First-principles data

When GaTe0.5Se0.5 (alloy, monoclinic, C2/m) is measured, the band gap is 1.8 eV (nanostructure, photoluminescence).
Q: What does HSE06 give for Ga2TeSe (space group P-6m2) (+1% uniaxial strain along [11-20])?
A: The theoretical electronic band gap is 0.8 eV.

Q: What does GLLB-SC give for BaFCl (space group P4/nmm, #129) ((100) plane strained biaxially by -1%)?
A: The theoretical electronic band gap is 9.3 eV.

Q: What does rev-vdW-DF2 give for ordered MoSe$_{0.5}$Te$_{1.5}$ (space group P3m1, #156) ((0001) plane strained biaxially by +1.5%)?
A: The theoretical electronic band gap is 0.4 eV.

Task: estimate the PBE0@PBE result for Al$_{5}$GaP$_{3}$As$_{3}$ (space group P3m1, #156) ((0001) plane strained biaxially by -2%).
Answer: theoretical electronic band gap 2.5 eV

Q: What does WC give for ordered Si$_{0.5}$Ge$_{0.25}$Sn$_{0.25}$ (space group R3m, #160)?
A: The theoretical electronic band gap is 0.0 eV.

Q: What does LDA (VWN) give for Ru2Co2Cu3Al7 (space group P4mm) (at 12 GPa)?
A: The theoretical electronic band gap is 0.0 eV.

In the lab, ZnSe (F-43m) shows a band gap of 2.71 eV (298 K).
Q: What does HSE06 give for zinc selenide?
A: The theoretical electronic band gap is 2.3 eV.

Q: What does HSE06@PBE give for Ba$_{2}$Ta$_{2}$O$_{7}$ (barium tantalum oxide) (space group Imma, #74) ((010) plane strained biaxially by +1.5%)?
A: The theoretical electronic band gap is 4.8 eV.

Task: estimate the HSE06@PBE result for ordered Si$_{1.5}$Ge$_{1.5}$N$_{4}$ (space group Pm, #6) ((001) plane strained biaxially by +0.5%).
Answer: theoretical electronic band gap 4.5 eV

Task: estimate the LDA result for β-molybdenum disilicide (+0.8% strain applied along the [1-100] axis).
Answer: theoretical electronic band gap 0.0 eV

Task: estimate the PBE+D3(BJ) result for BiInSb2Te6 (space group R3m) (at 0.5 GPa).
Answer: theoretical electronic band gap 0.0 eV

Q: What does WC give for IrSi$_{2}$ (iridium silicide) (space group Fm-3m, #225) (-2.4% strain applied along the [001] axis)?
A: The theoretical electronic band gap is 0.0 eV.

Task: estimate the PBEsol result for ordered Sn$_{0.5}$Ge$_{0.5}$O$_{2}$ (space group P-42$_{1}$m, #113).
Answer: theoretical electronic band gap 1.0 eV

Q: What does HSE06 give for a free-standing 2D crystal of ordered In$_{0.5}$Ga$_{0.5}$Se (under an in-plane biaxial strain of +4%)?
A: The theoretical electronic band gap is 1.8 eV.

Q: What does PBEsol give for Y2PdInSi4 (space group P4/mmm)?
A: The theoretical electronic band gap is 0.0 eV.

Q: What does LDA (VWN) give for ordered TaAs$_{0.5}$P$_{0.5}$ (space group P-6m2, #187) (+1% strain applied along the [11-20] axis)?
A: The theoretical electronic band gap is 0.0 eV.

Q: What does HSE06 give for LaBiIn2O6 (space group R32)?
A: The theoretical electronic band gap is 3.0 eV.

Experiment gives Be12Cr (I4/mmm) a band gap of 0 eV (a metal, no gap).
Task: estimate the PBEsol result for Be$_{12}$Cr intermetallic (space group I4/mmm, #139).
Answer: theoretical electronic band gap 0.0 eV

Q: What does r2SCAN give for ZrNb2N3 (space group Immm) (+2% biaxial strain in the (001) plane, other dimensions held)?
A: The theoretical electronic band gap is 0.0 eV.

Task: estimate the TPSS result for Pb₂NbHfO₆ (lead niobium hafnium oxide) (space group P4/mmm).
Answer: theoretical electronic band gap 0.0 eV

Experimentally, unstrained BN (hexagonal, P63/mmc) has a band gap of 6.4 eV (approximate).
Q: What does LDA give for boron nitride (space group P6$_{3}$/mmc, #194) ((0001) plane strained biaxially by +3.6%)?
A: The theoretical electronic band gap is 3.2 eV.

Task: estimate the r2SCAN result for ordered Ta$_{0.2}$Nb$_{0.8}$N (space group P-6m2, #187) (-1% strain applied along the [11-20] axis).
Answer: theoretical electronic band gap 0.0 eV

Task: estimate the HSE06 result for HfSi$_{6}$C$_{7}$ (space group R3m, #160).
Answer: theoretical electronic band gap 1.7 eV

In the lab, unstrained ZrO2 (tetragonal, P42/nmc) shows a band gap of 5.78 eV (direct).
Task: estimate the HSE06@PBE result for ZrO2 (space group P42/nmc) (+2% biaxial strain in the (110) plane, other dimensions held).
Answer: theoretical electronic band gap 6.0 eV

Q: What does r2SCAN give for Ta$_{3}$V$_{3}$B$_{8}$ (tantalum vanadium boride) (space group Cm, #8) ((001) plane strained biaxially by -3.6%)?
A: The theoretical electronic band gap is 0.0 eV.

Task: estimate the revPBE result for ordered Li$_{2}$AuSi$_{0.5}$Sn$_{0.5}$ (space group R3m, #160).
Answer: theoretical electronic band gap 0.0 eV

Task: estimate the LAK result for Sn$_{2}$KSbF$_{2}$ (space group P-6m2, #187) (under 2 GPa pressure).
Answer: theoretical electronic band gap 0.0 eV

When unstrained TiLaKO4 (P4/nmm) is measured, the band gap is 4.09 eV (powder).
Task: estimate the PBEsol result for layered perovskite TiLaKO$_{4}$ ((001) plane strained biaxially by +2%).
Answer: theoretical electronic band gap 2.3 eV

Q: What does HSE06@PBE give for Ga3P2As (space group P3m1)?
A: The theoretical electronic band gap is 2.0 eV.

In experiments on SiO2 (phase not stated), the band gap is 9.0 eV (300 K).
Q: What does HSE06@PBE give for β-quartz silica?
A: The theoretical electronic band gap is 7.5 eV.

When unstrained MgTiO3 (geikielite, R-3) is measured, the band gap is 3.7 eV.
Task: estimate the PBEsol result for magnesium titanate (space group R-3, #148) (at the lattice parameters of MgSnO$_{3}$).
Answer: theoretical electronic band gap 3.4 eV

Q: What does PBE give for Sc$_{3}$TiAl$_{2}$O$_{9}$ (scandium titanium aluminum oxide) (space group P4/mmm, #123)?
A: The theoretical electronic band gap is 0.0 eV.